Calculated properties

Within LDA, rhombohedral Cd5S2SeTe2 in R3m (uniaxial strain ∥ [0001]: -1.5%) is found to have an E_strained − E_unstrained of 1.206 meV/atom and a uniaxial stress σ (positive in tension) of -0.895 GPa.

cubic NaLaTi2O6 in Fm-3m (under 6 GPa) was studied in r²SCAN, where its a-axis length equals 7.676 Å, its crystallographic density D_x equals 5.192 g/cm³, its average distance from each atom to its closest neighbor equals 2.078 Å, its d_min(O–first shell) equals 1.919 Å, its distance from O to its farthest first-shell neighbor equals 1.919 Å and its volume strain ε_V equals -2.808 %.

hcp Rh in P63/mmc was studied in GFN1-xTB (tight binding) (remark: without LO-TO splitting), where its ω_max(Γ) equals 180 cm^-1.

orthorhombic MgZn2O3 in Imm2 was studied in PBE, where its volume equals 12.3 Å³/atom.

trigonal SnPt2S6 in P-31m (biaxially strained by -1% in the (0001) plane) was studied in PBE+D3(BJ) (remark: doubtful), where its orientationally averaged electronic relative permittivity ε_r,∞ equals 10.68 and its direction-averaged n(0) equals 3.269.

inverse perovskite LiBaF3 (+1.5% [110]/[001] shear strain) was studied in optB88-vdW, where its E_strained − E_unstrained equals 0.534 meV/atom and its shear stress σ_s equals 0.843 GPa.

orthorhombic ZnSiPSb in Pmm2 was studied in PBEsol (remark: doubtful), where its DOS near E_F (about ±0.2 eV) equals 0.157 states/eV per atom.

Experimentally, YTe (Fm-3m) has a volume of 28.57 Å³/atom (diffraction). NaCl-type YTe was studied in r²SCAN, where its volume equals 29.3 Å³/atom.

AgCuAl in P3m1 (at 3 GPa) was studied in EAM (force field), where its volume equals 15.0 Å³/atom.

monoclinic TaNb3As2P2 in Cm was studied in PBE, where its lowest optical phonon frequency at Γ (imaginary shown as negative) equals 127.0 cm^-1.

orthorhombic W2MoO9 in Cmmm (biaxially strained by +1% in the (001) plane) was studied in HSE06@PBE, where its theoretical band gap equals 1.85 eV.

cubic ordered Rb0.5K0.5Au in Fm-3m (under 4 GPa) was studied in r²SCAN (remark: without LO-TO splitting), where its ω_max(Γ) equals 134 cm^-1.

As measured, unstrained NbP (NbP type, room-temperature phase, I41md) has a = 3.325, c = 11.38 Å. As measured, unstrained NbP (tetragonal, I41md) has a density of 6.5 g/cm³ (298 K). Within PBE, tetragonal NbP in I4_1md (biaxially strained by -3% in the (110) plane) is found to have an a-axis length of 3.316 Å, a unit cell dimension c of 11.09 Å, a crystallographic density D_x of 6.753 g/cm³, an average distance from each atom to its closest neighbor of 2.465 Å, a d_min(P–first shell) of 2.465 Å and a distance from P to its farthest first-shell neighbor of 2.561 Å.

orthorhombic HfZrTi2Si4 in Pmmm (under 6 GPa) was studied in LDA, where its DOS near E_F (about ±0.2 eV) equals 0.500 states/eV per atom.

trigonal MgCd2S2Se in P3m1 (biaxially strained by -2.4% in the (11-20) plane) was studied in PBEsol, where its a-axis length equals 4.097 Å, its unit cell dimension c equals 9.888 Å, its crystallographic density D_x equals 4.426 g/cm³, its average distance from each atom to its closest neighbor equals 2.482 Å, its d_min(Cd–first shell) equals 2.504 Å and its distance from Cd to its farthest first-shell neighbor equals 2.609 Å.

Within PBE, IrCuAl2 in P4/mmm is found to have an E_form of -0.56 eV atom⁻¹.

tetragonal RhPb2 in I4/mcm was studied in PBEsol, where its DOS near E_F (about ±0.2 eV) equals 0.521 states/eV per atom and its melting temperature T_m equals 944.9 K.

Within r²SCAN, cubic CaB6 in Pm-3m (uniaxial strain ∥ [001]: -1.5%) is found to have an E_strained − E_unstrained of 3.308 meV/atom and a uniaxial stress σ (positive in tension) of -6.819 GPa.

Within r²SCAN, hexagonal NaCa4AsO3 in P-6m2 is found to have a directionally averaged hole effective mass (harmonic mean) of 2.492 mₑ.

D022 Mn3Ga (uniaxial [100] strain of +3%, laterally clamped) was studied in PBEsol, where its average distance from each atom to its closest neighbor equals 2.542 Å, its d_min(Mn–first shell) equals 2.537 Å and its distance from Mn to its farthest first-shell neighbor equals 2.675 Å.

trigonal ZrTe2 in P-3m1 (in the unit cell of RhTe2) was studied in vdW-DF (remark: doubtful: it relaxed to a cell whose proportions differ from the given one's by over 8%), where its lowest optical phonon frequency at Γ (imaginary shown as negative) equals 127.6 cm^-1.

monoclinic Mg5Sn2O7 in C2/m was studied in optB86b-vdW (remark: doubtful), where its directionally averaged hole effective mass (harmonic mean) equals 1.313 mₑ.

Experimentally, unstrained AlP (F-43m) has a smallest direct gap of 3.6 eV (298 K). Within HSE06, hexagonal AlP in P6_3mc (in the unit cell of AlAs) is found to have a theoretical minimum direct energy gap of 2.936 eV.

Within PBE, trigonal Mg2CdPAs in P3m1 (+2.4% (0001) biaxial strain, out-of-plane dimension fixed) (remark: without LO-TO splitting) is found to have an ω_max(Γ) of 261 cm^-1.

tetragonal MgGeO2 in P4mm was studied in HSE06@PBE, where its theoretical band gap equals 2.04 eV.

trigonal Ga4TeSe2S in P3m1 was studied in PBE+D3(BJ), where its effective mass of electrons equals 0.12 mₑ.

monoclinic Sr2MgB2S6 in C2/m was studied in HSE06+D3(BJ), where its theoretical minimum direct energy gap equals 2.677 eV.

Within r²SCAN, orthorhombic Co2Cu2Al in Imm2 (uniaxial strain ∥ [100]: -1.5%) is found to have a DOS near E_F (about ±0.2 eV) of 0.538 states/eV per atom, a spin polarisation near the Fermi level of -47.18 % and a max. atomic spin moment m_s of 1.796 Bohr magnetons.

rhombohedral TiCr3O6 in R3 (uniaxial strain ∥ [1-100]: -1%) was studied in MACE-MPA-0 (machine-learned potential), where its E_strained − E_unstrained equals 0.561 meV/atom and its uniaxial stress σ (positive in tension) equals -1.696 GPa.

Co2PtNi in Cmmm (-2.25% uniaxial strain along [001]) was studied in SCAN, where its total magnetic moment per atom equals 1.21 μ_B/atom.

When ZrTiO4 (alloy, Pbcn) is measured, the formation enthalpy is -2024 kJ/mol (298 K, oxide-melt solution calorimetry). ZrTiO4 in Pmc21 was studied in PBE+rVV10L (remark: doubtful: it includes the strain energy of another functional's geometry), where its E_form equals -3.18 eV atom⁻¹.

Within LDA, a two-dimensional structure of GaSe (biaxial strain ε_∥ = +4%) is found to have an E_strained − E_unstrained of 26.58 meV/atom and an avg. in-plane σ_2D (tension > 0) of 3.266 N/m.